Calculated properties

Crystal	Space group	System	Theory	Remark	Result	lab value
orthorhombic CCl2F3I	Cmce, #64	+2.4% uniaxial deformation along [001]	SOGGA11-X	-	theoretical smallest direct gap 5.262 eV	-
monoclinic C5FeO5	C2/c, #15	+2% (001) biaxial strain	GW (G0W0@r2SCAN)	-	theoretical smallest direct gap 6.439 eV	-
monoclinic Ca2O8SnTi2	C2/m, #12	-1.5% uniaxial deformation along [001]	r2SCAN+D3(BJ)-ATM	-	theoretical smallest direct gap 3.596 eV	-
monoclinic Ga4O8Ti	C2/m, #12	under +1.5% shear between [001] and [010]	WC	-	theoretical smallest direct gap 2.459 eV	-
monoclinic Ba2In2O5	C2/m, #12	-	r²SCAN	-	theoretical smallest direct gap 2.306 eV	Ba2In2O5 (Ima2): optical gap = 2.94 eV (at an unstated temperature, by diffuse reflectance spectroscopy, on a polycrystal)
tetragonal LaOScSe2	P4/nmm, #129	-	PBE0	-	theoretical smallest direct gap 1.594 eV	-
SnGe2SiO8	P-4	-	PBE0-1/3	-	theoretical smallest direct gap 6.715 eV; median energy of optical transitions 13.54 eV	-
WMoO6	-	sheet, +0.8% biaxial strain in its plane	GLLB-SC	-	theoretical smallest direct gap 4.101 eV	-
rhombohedral COS	R3m, #160	-	DD-RSH-CAM	-	theoretical smallest direct gap 8.535 eV	-
orthorhombic OSiSr3	Imma, #74	-0.5% (100) biaxial strain	HSE	-	theoretical smallest direct gap 0.607 eV; E_strain 0.535 meV atom⁻¹; mean in-plane normal stress in the tension-positive convention -0.604 GPa	unstrained OSiSr3 (Pnma): band gap = 0.84 eV (powder, diffuse reflectance)
SnS2	P21/c	-	evGW@r2SCAN	-	theoretical smallest direct gap 3.458 eV	SnS2 (CdI2 type, P-3m1): smallest direct gap = 2.88 eV (single crystal, forbidden direct transitions, optical absorption)
monoclinic Hg6PbS8Zn	Pm, #6	-	GW (G0W0@r2SCAN)	-	theoretical smallest direct gap 1.291 eV	-
monoclinic ordered ZrSe1.5Te0.5	C2/m, #12	+1.5% uniaxial deformation along [010]	r2SCAN+D3(BJ)	-	theoretical smallest direct gap 0.380 eV	-
trigonal AsClTe	P3m1, #156	-	GW (G0W0@r2SCAN)	-	theoretical smallest direct gap 1.946 eV	-
Cs2HfBr5I	I4mm	+1% biaxial strain in the (110) plane	GGA-PBEsol	-	theoretical smallest direct gap 2.651 eV	-
trigonal ordered Mg2Zn0.5Hg0.5As2	P3m1, #156	-1.5% uniaxial deformation along [0001]	DFT-LDA	doubtful: the gap is so narrow that the bands may be crossed or inverted	theoretical smallest direct gap 0.289 eV	-